hcp ruthenium / LDA / V/N 13.0 Å^3/atom [experiment: volume = 13.55 Å³/atom (diffraction)]
WTiSn2S8 (C2/m, #12) / PET-OMAD-S (machine-learned potential) / V/N 21.7 Å^3/atom